compound  symmetry  theory  remark  bulk modulus [GPa]  lab value
In12Os3Fe  Amm2  PET-OMat-S (machine-learned potential)  -  87  -
Fe5PtPdNi3  Amm2  PET-OMat-S (machine-learned potential)  -  158  -
CrW3V4  P4/mmm  SevenNet-l3i5 (machine-learned potential)  -  253  -
Zn2Pd3NiLa4  Cm  DFT (r2SCAN)  -  78  -
La2OSe2  Cmc21  SevenNet-l3i5 (machine-learned potential)  doubtful: it relaxed to a cell whose proportions differ from the given one's by over 8%  63  -
Bi2LuYO8  C2  DFT-PBEsol  -  140  -
LuY7C3N  R3m  PET-MAD-S 1.6 (machine-learned potential)  -  54  -
W3NbHf4C6  P1  PET-OMAD-S (machine-learned potential)  -  217  -
Ga3TeSeS  Cm  PET-OMAD-S+D3(BJ) (machine-learned potential)  -  37  -
Pd3V  P63/mmc  MEAM (force field)  -  220  Pd3V (I4/mmm): bulk modulus = 180.3 GPa (ultrasonic sound velocities at 10 MHz)
Rb4CsI5  Immm  DFT-PBEsol  -  11  -
Cs4KAu5  P4/mmm  DFT-PBEsol  -  16  -
Cr3Mo4  I4/mmm  DFT-PBEsol  -  274  -
Mn4WNb5  P4/mmm  DFT-PBEsol  -  238  -
AuN2Te  P-1  rev-vdW-DF2  -  9  -
SeS3  P1  r2SCAN+D3(BJ)  -  15  -